Calculations on Ag4MnCoAl2S8 (C2) with DFT-PBEsol yield a volume per atom of 20.2 Å3/atom.

With DFT-r2SCAN, we obtain for the (010) surface of V2CuGa (P21/m) (6.2 Å film) a work function Φ of 3.98 eV.

With DFT (LDA), we obtain for Pb_Si (site 3 of 4) in SnSi7Ge8 (P-4m2) (sublattice concentration 1/14) a computed E_LUMO − E_HOMO of 0.160 eV.

Calculations on the (110) HfFeRhAl surface (F-43m) (8.6 Å thick film) with PBEsol+DMFT yield a largest lasting magnetic moment of any d shell in the paramagnetic regime of 1.014 μ_B, a largest instantaneous d-shell magnetic moment of 1.967 μ_B and a ratio of the quasiparticle effective mass to the band mass of 1.709.

With DFT-HSE06, we obtain for a (10-10) film of RuZn2Si (about 10 Å thick (on the ordered crystal's own axes)) a computed bandgap of 0.00 eV.

With DFT-PBEsol, we obtain for neutral Al_Ti in Zr2TiAl3 (P63/mmc) (36 atoms per supercell, pure elements as reference) a defect formation enthalpy ΔHf of -1.00 eV.

Calculations on CaLaRh2 (P4/mmm) with r2SCAN+SOC yield a DOS near EF (about ±0.4 eV) of 0.411 states/eV per atom.

With DFT-r2SCAN, we obtain for a neutral Ta vacancy in TiTaNb6 (Amm2) (32-atom cell) (remark: doubtful: a label or description may not fit the structure that was computed) a mean outward displacement of first-shell atoms from the defect site of -0.051 Å.

Calculations on Ni3Sn (P63/mmc) with DFT (LDA) yield a DOS near EF (about ±0.4 eV) of 0.847 states/eV per atom.

With DFT-r2SCAN, we obtain for CuCo6Pd (Amm2) a computed bandgap of 0.00 eV.

With DFT (LDA), we obtain for the (010) Ag5Cu4 surface (Fmm2) (11.8 Å thick film) a DOS near EF (about ±0.2 eV) of 0.322 states/eV per atom.

With DFT-r2SCAN, we obtain for Fe5Ir (P4/mmm) a DOS near EF (about ±0.2 eV) of 0.491 states/eV per atom, a spin polarisation in the vicinity of the Fermi level of -37.69 % and a largest atomic spin magnetic moment of 3.092 μ_B.

Calculations on V3Cu2 (Fmmm) with DFT-r2SCAN yield a DOS near EF (about ±0.4 eV) of 0.725 states/eV per atom.

With DFT-r2SCAN, we obtain for neutral H_i in YScAs2O8 (I-4m2) (cell size N_atoms = 36) a total magnetization of the cell of 1 μ_B and a largest atomic spin magnetic moment of 0.205 μ_B.

Calculations on the (10-11) surface of Ti2Pt3Zn2 (R-3m) (11.2 Å film) with DFT-r2SCAN yield a work function Φ of 3.30 eV.

With PET-OMat-S (machine-learned potential), we obtain for Sc4SnBiN2 (P-6m2) a G_Hill of 56.38 GPa, an E_Hill of 142.7 GPa, an elastic stiffness constant C11 of 195.2 GPa, an elastic stiffness constant C12 of 73.26 GPa, an elastic stiffness constant C13 of 54.26 GPa and an elastic stiffness constant C33 of 165.1 GPa.

With DFT-PBEsol, we obtain for the (001) surface of MnIr4 (I4/m) (3.8 Å film) (remark: not the ground state; doubtful) a net magnetic moment μ of 0.68 μB per atom.

Calculations on the (100) surface of Ca2Pd2Bi (C2/c) (19.4 Å film) with vdW-DF3-opt1 (remark: doubtful: it includes the strain energy of another functional's geometry) yield a specific surface energy of 0.92 J/m^2.

Calculations on Pb_Ga (site 2 of 2) in InGaPAs (Cm) (doped with 12.5% lead) with DFT-r2SCAN yield a computed largest eigenvalue gap in the neighborhood of the Fermi level of 0.351 eV and a computed E_LUMO − E_HOMO of 0.000 eV.

In experiments on HfO2 (phase not stated), the band gap is 6.0 eV (gate dielectric). Calculations on the (110) o-HfO2 surface (Pca21) (3.6 Å thick film) with HISS yield a computed bandgap of 6.40 eV.

Calculations on TiNb3C2P2 (P3m1) with r2SCAN+SOC (remark: doubtful: it includes the strain energy of another functional's geometry) yield a heat of formation of -1.01 eV per atom.

With DFT-r2SCAN, we obtain for S_P in In3P2O8 (I-43d) (sublattice concentration 1/8) an a-axis length of 11.26 Å, an avg. dopant–NN distance (4 neighbors) of 1.483 Å and a relative change in volume per atom of 2.640 %.

Measurements on UHg2 (P6/mmm) find a volume of 23.00 Å³/atom (diffraction). Calculations on UHg2 (P6/mmm) with MACE-MPA-0 (machine-learned potential) yield a volume per atom of 23.1 Å3/atom.

Calculations on In6GaPAs6 (P1) with DFT (LDA) yield a computed E_LUMO − E_HOMO of 0.000 eV.

Calculations on Zn substituting for Al (site 2 of 2) in Ga4Al2BP7 (R3m) (1 in 6) with DFT-r2SCAN yield an a-axis length of 3.770 Å, a c-axis length of 65.12 Å, an avg. dopant–NN distance (4 neighbors) of 2.330 Å and a relative change in volume per atom of -0.319 %.

Calculations on the (10-10) Hf3Co2Zn3 surface (P-62m) (5.8 Å thick film) with DFT-HSE06 yield a work function Φ of 3.76 eV.

With mBEEF, we obtain for the (10-11) surface of In6Al7 (R-3m) (4.8 Å film) a work function Φ of 4.39 eV.

With DFT-HSE06, we obtain for neutral V_Sb (site 4 of 4) in InGa6Sb7 (P1) (cell size N_atoms = 28) a computed E_LUMO − E_HOMO of 0.000 eV.

Calculations on a neutral Al-on-Pd antisite (8-fold site) in Mg3Pd4Al2 (P-3m1) (36-atom cell, from the pure elements) with r2SCAN+SOC (remark: doubtful: it includes the strain energy of another functional's geometry) yield a defect formation enthalpy ΔHf of 1.44 eV.

Calculations on the (010) AgTl2CrCl6 surface (C2/m) (6.9 Å thick film) with DFT-HSE06 yield a conduction band minimum below the vacuum level of 4.62 eV.

Calculations on P_S (site 2 of 3) in Pb8S7Se (Cmmm) (sublattice concentration 1/14) with DFT-PBEsol yield a substitution energy E_sub of 1.72 eV.

With DFT-PBEsol, we obtain for neutral V_Ga (4-fold site) in ZnGa2O4 (Imma) (cell size N_atoms = 28) a total magnetization of the cell of 3 μ_B and a largest atomic spin magnetic moment of 0.498 μ_B.